First-principles data

Formula; Symmetry; Case; Method; Result; experiment
In2Ta2C; R-3m; -; PET-OMAD-S (machine-learned potential); K0 134 GPa; -
Sc2LiNaS4; P3m1; biaxial ε∥ = -1.5%, (0001) plane; DFT-HSE06; average volume per atom 18.8 Å3/atom; -
IrTa2Ge2; C2/m; -; DFT (LDA); density of states N(E) averaged over approximately EF ± 0.2 eV 0.435 states/eV per atom; -
Ta6FeBi2; P-62m; -; DFT-HSE06; lowest ω_opt(Γ) (< 0 if imaginary) -32.72 cm^-1; -
PbSn3Te4; Pm-3m; -; DFT-PBEsol; formation energy from the elements -0.30 eV atom⁻¹; -
NiAl3Co4; Immm; -; DFT-PBEsol; "density of states N(E) averaged over approximately EF ± 0.2 eV 1.003 states/eV per atom; degree of spin polarisation around EF -58.09 %; maximum local spin moment 1.477 μB"; -
Sn3Np; Pm-3m; -; DFT-PBEsol; "crystallographic density Dx 10.30 g/cc; mean nearest-neighbour distance 3.233 angstrom; unit-cell edge length a 4.573 angstrom; average of the 12 shortest interatomic distances from the Sn site 3.233 angstrom"; a = 4.627 Å (diffraction)
MnCu2SiSSe3; Cm; -; DFT-PBEsol; "maximum local spin moment 4.031 μB; 50th-percentile optical transition energy 3.937 eV"; -